| Formula | Space group | Case | Functional | Remark | Result | measured |
|---|---|---|---|---|---|---|
| (11-20)-oriented TiCuSn surface | P6_3mc | - | DFT-r2SCAN | - | workfunction 4.44 eV | - |
| NaTaTe2 | P6_3/mmc | - | r2SCAN+rVV10 | - | smallest principal value of the conduction-band effective mass tensor 0.33 m_0; maximum directional electron effective mass 0.65 m_0; electron effective mass for density of states calculations 1.66 m_0; energy separation to the next conduction band at the CBM 0.71 eV; minimum interband spacing to the next-higher band over near-edge electron states 0.55 eV; splitting between the spin-up and spin-down conduction band minima 0.00 eV | - |
| (001)-oriented SrRh2Ge2 surface | I4/mmm | - | DFT-PBE | - | E_surf 0.87 J/m^2 | - |
| Ba3Se4I2 | C2/c | - | r2SCAN+rVV10 | - | net magnetic moment μ 0.00 μB/atom | - |
| defect formed in the 4H polytype of SiC by removing 2 Si and inserting 1 C and 1 N (geometry 046237) | - | - | DFT-r2SCAN | - | energy relative to the starting structure -7.97 eV | - |
| Ca2MgO2Cl2 | I4/mmm | - | r2SCAN+rVV10 | - | atomic volume 16.0 Å^3/atom | - |
| (101)-oriented ZrMoRu2As2 surface | P2_1/m | - | PET-MAD | - | non-dissociative N2 adsorption energy for structures optimised and evaluated with a machine-learning interatomic potential -1.26 eV | - |
| BiPO4 | I4_1/a | - | an optimally tuned hybrid (PBE-based) | - | tuned short-range Hartree–Fock exchange fraction 28.3 %; second central moment of the Wannier function used in the tuning procedure 0.90 Å² | - |
| (10-11)-oriented Rb2Pd3Sb surface | R-3m | - | DFT-r2SCAN | - | E_surf 0.30 J/m^2 | - |
| NdCdSn | Pnma | - | DFT-r2SCAN | - | volumetric mass density 7.80 g cm⁻³; decomposition energy (negative if stable) 38 meV per atom; DOS at the Fermi level 0.58 per eV per atom | - |
| HfCu4In | F-43m | - | DFT-r2SCAN | - | net magnetic moment μ 0.00 μB/atom | - |
| CsAsO3 | R-3 | - | vdW-DF3-opt2 | - | atomic volume 18.7 Å^3/atom | - |
| BaLaAu2Ge2 | P-3m1 | (0001) surface | DFT-PBE | - | E_surf 0.71 J/m^2 | - |
| DyFeNiSi2 | I-4m2 | interstitial H | DFT-r2SCAN | 4f moments left out | Eb of one added H atom -0.11 eV; excess volume of the cell with one added H atom over the pristine cell 1.6 Å³; change in total magnetization of the cell upon insertion of one H atom 0.11 Bohr magnetons | - |
| (001)-oriented LaCo2B2 surface | I4/mmm | different surface termination, without spin polarization | DFT-r2SCAN | - | E_surf 1.74 J/m^2 | - |
| Mg3Zn4Ge4TeO18 | P3 | - | DFT-r2SCAN | - | volumetric mass density 5.72 g cm⁻³; decomposition energy (negative if stable) 30 meV per atom; cohesive energy 4.60 eV per atom | - |
| Sc2PoO2 | I4/mmm | - | r2SCAN+rVV10 | - | net magnetic moment μ 0.00 μB/atom | - |
| LaErCl6 | P-3 | - | r2SCAN+rVV10 | - | atomic volume 24.6 Å^3/atom | - |
| (211)-oriented Rh2B surface | I4/mcm | - | DFT-PBE | - | workfunction 5.19 eV | - |
| CsCdCl3 | P6_3/mmc | - | r2SCAN+rVV10 | - | ΔHf -1.86 eV per atom | CsCdCl3 (6-layer polytype, P63/mmc): formation enthalpy = -873 kJ/mol (powder, 298.1 K, solution calorimetry) |
| Pr2Ir6B4H | Amm2 | ISPIN = 1 | DFT-r2SCAN | - | volumetric mass density 14.54 g cm⁻³; DOS at the Fermi level 0.355 per eV per atom | - |
| Re2Al2Si | I4mm | ISPIN = 1 | DFT-r2SCAN | - | atomic volume 13.7 Å^3/atom | - |
| CaAl2Si2 | P-3m1 | - | DFT-r2SCAN | - | ΔHf -0.35 eV per atom | - |
| HfSnO4 | Cmmm | - | DFT-r2SCAN | - | r2SCAN electronic dielectric constant 4.18 | - |
| YMgNi | Cmcm | - | DFT-PBE | - | atomic volume 21.5 Å^3/atom | - |
| La4Rh8P9 | Cmcm | - | DFT-r2SCAN | - | atomic volume 17.1 Å^3/atom | volume = 16.94 Å³/atom (293 K, diffraction) |
| LiAu(IO3)4 | C2 | - | DFT-HSE06 | - | calculated min. direct gap 3.68 eV | - |
| VP2 | C2/m | - | DFT-r2SCAN | - | calculated VBM–CBM gap 0.00 eV | - |
| SiO2: α-quartz with 1 C and 2 H added, in charge state +2, structure 45d7b2 | - | - | DFT-r2SCAN | - | energy relative to the starting structure -4.94 eV | - |
| Ca2ZrHO2 | P4/nmm | - | r2SCAN+rVV10 | - | ΔHf -2.19 eV per atom | - |
| Pt2InSn2 | P6_3/mmc | - | DFT-r2SCAN | - | decomposition energy (negative if stable) 28 meV per atom | - |
| TlSbO2 | C2/c | (010) surface | r2SCAN+rVV10 | - | IE (semilocal DFT) 4.64 eV; E_vac − E_CBM (semilocal DFT) 3.30 eV | - |